Simulation summary

Cu2Al2Te3Se in C2, monoclinic by r2SCAN+rVV10 -> shear modulus G 28 GPa, Young's modulus (Y) 73 GPa
HfIrCu in Imma by r2SCAN meta-GGA -> volume per atom 15.4 Å3/atom
Gd3TaO7 in Cmcm, orthorhombic by r2SCAN meta-GGA -> ρ 8.53 g/cm³, energy above the lowest-energy combination of other phases 14 meV per atom, crystal binding energy relative to isolated atoms 7.25 eV atom⁻¹
NaAg4F5 in I4/m, tetragonal by r2SCAN+rVV10 -> magnetization M 0.00 μB per atom
antiperovskite Ca3SnO by r2SCAN+rVV10 (remark: with most of the surface rearranged) -> elongation of the equilibrium crystal shape 1, flatness of the Wulff construction 1, area fraction of the dominant facet family in the Wulff shape 52 %, mean specific surface energy of the Wulff polyhedron 1.11 J m⁻², formation energy of a 5 nm nanoparticle -1.657 eV atom⁻¹, particle sphericity from the Wulff construction 0.966
KCa26O27 in Fm-3m, cubic by r2SCAN meta-GGA -> ρ 3.34 g/cm³, energy above the lowest-energy combination of other phases 30 meV per atom, crystal binding energy relative to isolated atoms 5.55 eV atom⁻¹, DOS at the Fermi level 0.25 per eV per atom
NaScSnO4 in Pmc21 by HSE06 hybrid DFT -> computed E_g^dir 4.67 eV
K2BeGeTe4 in I-42m, tetragonal by HSE06 hybrid DFT -> computed E_g 1.08 eV
(110) ThPtSi surface in I4_1md, tetragonal by r2SCAN meta-GGA -> surface formation energy 1.46 J m⁻²
Sc3Te2S2 in R-3m, rhombohedral by r2SCAN+rVV10 -> magnetization M 0.00 μB per atom
Cu2InBSe4 in I-4 by HSE06 hybrid DFT -> valence-band N_v*K* at the HSE06 level 0.8, m_h* in the lightest direction (HSE06) 0.76 m₀, largest principal hole effective mass (HSE06) 0.91 m₀, HSE06 minimum direct VB1–VB2 splitting near the VBM 0.05 eV, assured hole complexity factor calculated with the HSE06 hybrid functional 0.8, assured m*_DOS,h (HSE06) 0.73 m₀
PbTi2O6 in C2/m, monoclinic by r2SCAN meta-GGA -> ε_STH − ε_VBM 1.59 eV, E_ST (hole) 0.36 eV, O-site self-trapped hole (STH) level above the valence band edge 1.59 eV
Sc5O in C2/c, monoclinic by r2SCAN meta-GGA -> volume per atom 20.4 Å3/atom
(211) ZrVMo surface in Imma, orthorhombic by r2SCAN meta-GGA -> surface formation energy 2.44 J m⁻²
beta-GaTe, NSP calculation by r2SCAN+rVV10 -> ρ 5.36 g/cm³, crystal binding energy relative to isolated atoms 3.16 eV atom⁻¹ [observed: GaTe (monoclinic, C2/m): density = 5.44 g/cm³]
KCaBr3 in Cmcm, orthorhombic by r2SCAN meta-GGA -> ρ 3.28 g/cm³, energy above the lowest-energy combination of other phases -12 meV per atom, crystal binding energy relative to isolated atoms 3.59 eV atom⁻¹
Ga8Sb7N in F-43m, cubic by r2SCAN meta-GGA -> E_f -0.09 eV atom⁻¹
(10-10) BaPt surface in P6_3/mmc, hexagonal by r2SCAN meta-GGA -> surface formation energy 0.60 J m⁻²
ScSnO2 in R-3m, rhombohedral by r2SCAN meta-GGA -> shear modulus G 58 GPa, Young's modulus (Y) 150 GPa
Pt15CdSi8 in I-4m2, tetragonal by r2SCAN meta-GGA -> shear modulus G 63 GPa, Young's modulus (Y) 172 GPa
CdZn2S3 in Cmc21 by a hybrid's calculation of manganese's light (HSE06 ΔSCF on r2SCAN+U's structure, scaled to measurement) -> E_em(Mn²⁺) 2.204 eV
RuAsSe in P2_1/c, monoclinic by HSE06 hybrid DFT -> computed E_g 1.23 eV
PtSi64 in R-3m, (0001) surface by r2SCAN meta-GGA (remark: may be polar) -> surface formation energy 1.61 J m⁻²
LaY3S6 in P21/m by r2SCAN meta-GGA -> shear modulus G 35 GPa, Young's modulus (Y) 91 GPa